Calculated properties

formula, space group, case, theory, remark, result, expt.
KRbCd2O3, R-3m, -, PBE, -, elastic modulus C11 47.41 GPa; elastic modulus C12 28.84 GPa; elastic modulus C13 -10.21 GPa; elastic modulus C33 18.64 GPa; elastic modulus C44 0.63 GPa, -
Ti2Pt2GeSi, Pmn2_1, -0.5% uniaxial strain along [010], MACE-MPA-0 (machine-learned potential), -, strain energy E_s 0.189 meV per atom; axial stress under uniaxial loading (tensile positive) -0.781 GPa, -
ordered HgSe0.75Te0.25, Cm, -, PBEsol, -, E_form -0.2 eV atom⁻¹, -
ZnFeO2, P4/mmm, -, LDA, -, electronic density of states at the Fermi level N(E_F) 0.630 states/eV per atom; average v_F 2.084 10⁵ m/s; electron spin polarization in an energy window around E_F -91.99 %; maximum spin magnetic moment on a single atom 3.606 μ_B, -
Li2N2S3O3, C2, -1% uniaxial strain along [100], PBE+D3, -, volume 14 Å3/atom, -
CdZn5S6, Cm, +2.4% biaxial strain in the (100) plane, PBE, -, longest S bond length in the first coordination shell 2.567 Å; strain along the (100) plane normal -1.917 %, -
Cu3Fe3MoO8, R-3m, -, PBE+U, -, volume 14 Å3/atom, -
Heusler MnRh2Ge, Fm-3m, -, RPBE, -, magnetic moment per atom 1.2 μ_B/atom, "saturation moment per atom = 1.07 μB (L21, spontaneous magnetisation at 4.2 or 5 K)"
Ti3TaO8, Immm, -, SevenNet-l3i5 (machine-learned potential), -, B_0 211 GPa, -
zinc-blende GaP, F-43m, -, PET-MAD-S 1.6 (machine-learned potential), -, volume 20 Å3/atom, volume = 20.24 Å³/atom (diffraction)
Ga3P2Sb, I-4m2, -, GW (G₀W₀@PBEsol), -, calculated smallest direct gap 1.140 eV, "Ga3P2Sb (alloy, F-43m): band gap = 1.65 eV (film)"
rutile HfO2, P42/mnm, -, optB88-vdW, -, arithmetic mean of the Voigt and Reuss shear moduli 106.2 GPa; E_VRH 273.6 GPa; elastic modulus C11 274.3 GPa; elastic modulus C12 186.1 GPa; elastic modulus C13 144.5 GPa, "HfO2 (P21/c): shear modulus = 109.2 GPa (powder, sonic resonance at room temperature); HfO2 (monoclinic, P21/c): Young's modulus = 240 GPa (298 K)"
In8PAs7, R3, +1.5% uniaxial strain along [1-100], PBE, -, lattice parameter a 10.74 Å; c-axis lattice parameter 13.01 Å; D_calc 5.701 g/cm^3; mean nearest-neighbor separation 2.640 Å; shortest As nearest-neighbour distance 2.649 Å; longest As bond length in the first coordination shell 2.750 Å, -
delafossite copper indium oxide, R-3m, -, PBE+D3(BJ), -, calculated smallest direct gap 0.723 eV, -
titanium orthosilicate, F-43m, at 6 GPa, r2SCAN, -, calculated bandgap energy 4.9 eV, -
HfWTi2Si4, Pm, -1% uniaxial strain along [010], PET-OMAD-S (machine-learned potential), -, strain energy E_s 0.897 meV per atom; axial stress under uniaxial loading (tensile positive) -1.549 GPa, -
CoNiSi4, C2/m, +2% biaxial strain in the (001) plane, LDA, "doubtful: the average over energy may be far from the value at the Fermi level itself, and can even change the other way", DOS near E_F (about ±0.4 eV) 0.193 states/eV per atom, -
Ag, Fm-3m, at 5 GPa, LDA, -, DOS near E_F (about ±0.2 eV) 0.267 states/eV per atom; average v_F 14.07 10⁵ m/s; Drude plasma energy ħω_p averaged over directions 9.143 eV; ρ × λ (directional average) 8.416 10⁻¹⁶ Ω m², Ag (Fm-3m) at ambient pressure: plasma energy = 9.1 eV (Drude model parameter)
WC-type tantalum(III) nitride, -, -, PBEsol, -, lattice parameter a 2.926 Å; c-axis lattice parameter 2.873 Å; D_calc 15.19 g/cm^3; mean nearest-neighbor separation 2.218 Å; shortest N nearest-neighbour distance 2.218 Å; longest N bond length in the first coordination shell 2.218 Å, "a = 2.936, c = 2.885 Å (B_h); TaN (phase not stated): density = 13.7 g/cm³"
ordered Zr0.125Hf0.875Si, Pmmm, -, PBEsol, -, E_form -0.6 eV atom⁻¹, -
WC-type VN, P-6m2, -, SevenNet-l3i5 (machine-learned potential), -, E_form -1.2 eV atom⁻¹, VN (Fm-3m): formation enthalpy = -217.1 kJ/mol (298.15 K)
GaAlSbBi, P3m1, "+1.5% biaxial strain in the (0001) plane, other dimensions held", HSE06, -, calculated bandgap energy 0.0 eV, -
PdAu, Pm-3m, on the lattice of PdCu, PBEsol, -, B_0 486 GPa, -
CaHf2Pb2, P4/nmm, -, revPBE, -, DOS near E_F (about ±0.2 eV) 1.059 states/eV per atom, -
YGa2N3, P-3m1, -, PET-MAD-S 1.6 (machine-learned potential), -, volume 11 Å3/atom, -
B1-MoN, Fm-3m, -, PBE, -, D_calc 8.946 g/cm^3; mean nearest-neighbor separation 2.169 Å; lattice parameter a 4.338 Å; average Mo-site bond length (6 nearest neighbors) 2.169 Å, "MoN (B1 (NaCl type), Fm-3m): a = 4.213 Å (film, epitaxial, stoichiometric, reactive dc sputtered); MoN (hexagonal): density = 9.18 g/cm³ (theoretical density)"
In3AlP2As2, Cm, +1% biaxial strain in the (001) plane, PBEsol, -, longest In bond length in the first coordination shell 2.660 Å; strain along the (001) plane normal -0.906 %, -
zinc(II) chloride, -, ultrathin sheet, PBE, -, calculated bandgap energy 4.5 eV, -
Pb2HfTiO6, Pmm2, -1.2% biaxial strain in the (100) plane, PBE, -, direction-averaged hole mass m_h (harmonic mean) 0.532 m0, -
anti-K2NiF4-type Ca4Sb2O, -, -, PET-OMAD-S (machine-learned potential), -, volume 25 Å3/atom, volume = 25.53 Å³/atom (diffraction)
ordered Hf0.5Zr0.5S2, P-3m1, -1.6% uniaxial strain along [1-100], GW (G₀W₀@PBE), -, calculated bandgap energy 1.5 eV, -
Ag3CuCo2Sn2, P-4m2, -, PET-OMat-S (machine-learned potential), -, E_form 0.2 eV atom⁻¹, -